First-principles data

| formula | space group | system | experimental value | method | remark | result |
|---|---|---|---|---|---|---|
| MnFePd6 | Fm-3m | neutral Fe vacancy, 32-atom cell | - | DFT-PBE | - | average outward breathing displacement of the defect's nearest neighbours 0.008 Å; maximum atomic displacement in the host lattice 0.008 Å |
| wurtzite Si0.5Ge0.5 | No. 186 | - | - | DFT-PBE | - | unit cell dimension a 3.952 Å; lattice parameter c 6.526 Å |
| AgScP2S6 | No. 163 | - | - | PBE+D3(BJ) | - | conduction-band effective mass 2.33 m0 |
| hexagonal gadolinium sesquioxide | - | (0001) facet, thickness t = 17.5 Å | - | LDA+U | - | total magnetic moment per atom 2.80 μB per atom |
| cubic boron monophosphide | - | (110) facet, thickness t = 6.4 Å | - | SCAN | - | ionization energy 6.03 eV |
| Al3In2PAs4 | No. 44 | - | - | DFT-PBEsol | - | V/N 24.3 Å^3/atom |
| NiTiSi2 | No. 31 | (100) facet, thickness t = 3.8 Å | - | DFT-PBEsol | - | surface energy γ 1.70 J/m^2 |
| Au4V | No. 87 | (110) facet, thickness t = 4.6 Å | - | DFT-PBE | - | average nearest-neighbour interatomic distance 2.747 Å; distance between the top and bottom atomic planes of the slab 3.417 Å; shortest interatomic distance 2.740 Å |
| silicon(IV) oxide (SiO2) | No. 9 | - | SiO2 (P42/mnm): optical gap 8.75 eV (single crystal, 290 K, optical absorption threshold) | DFT-PBE | - | calculated min. direct gap 5.542 eV |
| orthorhombic zinc monoantimonide | No. 61 | (010) facet, thickness t = 3.8 Å | bulk ZnSb (Pbca): band gap 0.56 eV | DFT-PBEsol | - | calculated band gap 0.91 eV |
| Cd2ZnS2Se | I-4m2 | (100) surface, 6.1 Å film | - | MACE-MPA-0 (machine-learned potential) | - | surface energy γ 0.34 J/m^2 |
| Cs2SnF6 | P-3m1 | (11-20) surface, 9.4 Å film | - | PET-MAD-S 1.6 (machine-learned potential) | - | surface energy γ 0.36 J/m^2 |
| CuAl2 | No. 164 | neutral vacancy on the aluminum sublattice, supercell size: 27 atoms | - | DFT-PBEsol | - | D(E) averaged from about 0.4 eV below to about 0.4 eV above EF 0.322 states/eV per atom |
| SnCuAg2 | No. 25 | - | - | DFT-PBE | - | enthalpy of formation 0.04 eV per atom |
| NiPdGeSi | No. 11 | (010) facet, thickness t = 6.9 Å | - | DFT (r2SCAN) | doubtful: it includes the strain energy of another functional's geometry | surface energy γ 1.52 J/m^2 |
| Ti8C5 | No. 166 | neutral hydrogen interstitial, supercell size: 26 atoms | - | DFT-PBEsol | - | D(E) averaged from about 0.4 eV below to about 0.4 eV above EF 0.472 states/eV per atom |
| sodium nitrite (NaNO2) | No. 44 | (110) facet, thickness t = 8.9 Å | - | DFT (r2SCAN) | - | electron affinity (EA) 3.14 eV |
| tungsten hemiboride (W2B) | No. 140 | neutral oxygen interstitial, 24-atom supercell at -2% equibiaxial strain parallel to (001), W-rich growth conditions | - | LAK | doubtful: it includes the strain energy of another functional's geometry | E_f 1.75 eV |
| manganese(IV) oxide (MnO2) | No. 102 | oxygen-site hydrogen, sublattice concentration 1/24 | - | DFT (r2SCAN) | - | total spin moment per cell 1 μ_B; maximum site-projected spin moment 2.895 μ_B |
| cubic calcium difluoride | - | - | band gap 12.0 eV (298 K) | DFT (LDA) | - | calculated band gap 7.36 eV |
| Cd5S2Se2Te | No. 44 | (100) facet, thickness t = 4.3 Å | - | DFT-PBEsol | - | surface energy γ 0.29 J/m^2 |
| orthorhombic platinum monosilicide | - | (100) facet, thickness t = 5.7 Å | - | RPBE | doubtful: it includes the strain energy of another functional's geometry | surface energy γ 1.37 J/m^2 |
| ordered AlSe0.5S0.5 | - | ultrathin sheet | - | DFT (r2SCAN) | - | ionization energy 5.44 eV |
| Mo4W3 | No. 12 | (110) facet, thickness t = 8.6 Å | - | MACE-MPA-0 (machine-learned potential) | - | surface energy γ 3.17 J/m^2 |
| ordered W0.5Mo0.5 | No. 74 | (001) facet, thickness t = 8.9 Å | - | DFT-PBE | - | surface energy γ 3.08 J/m^2 |
| Al2GaInP4 | No. 156 | phosphorus-site silicon (next to 4 Al), 25% Si doping | - | DFT-PBE | doubtful | total spin moment per cell 0.306 μ_B; maximum site-projected spin moment 0.104 μ_B |
| Ti2HfCN2 | P3m1 | neutral N vacancy (next to 3 Hf and 3 Ti), 24-atom cell | - | PW91 | - | D(E) averaged from about 0.4 eV below to about 0.4 eV above EF 0.351 states/eV per atom |
| Nb4TaZrN6 | No. 8 | - | - | SCAN | - | D(E) averaged from about 0.4 eV below to about 0.4 eV above EF 0.308 states/eV per atom |
| TiMoN2 | P-3m1 | - | - | DFT-PBEsol | - | unit cell dimension a 2.831 Å; lattice parameter c 5.525 Å |
| rock-salt stannous telluride | No. 225 | (001) facet, thickness t = 6.3 Å | - | DFT-PBE | doubtful: it includes the strain energy of another functional's geometry | surface energy γ 0.11 J/m^2 |
| tetradymite-type Bi2Se2Te | - | ultrathin sheet, 2-layer stack | - | PBE+D3(BJ) | - | ionization energy 5.50 eV |
| CsCrP2Te7 | C2 | - | - | DFT-PBE | - | calculated band gap 0.24 eV |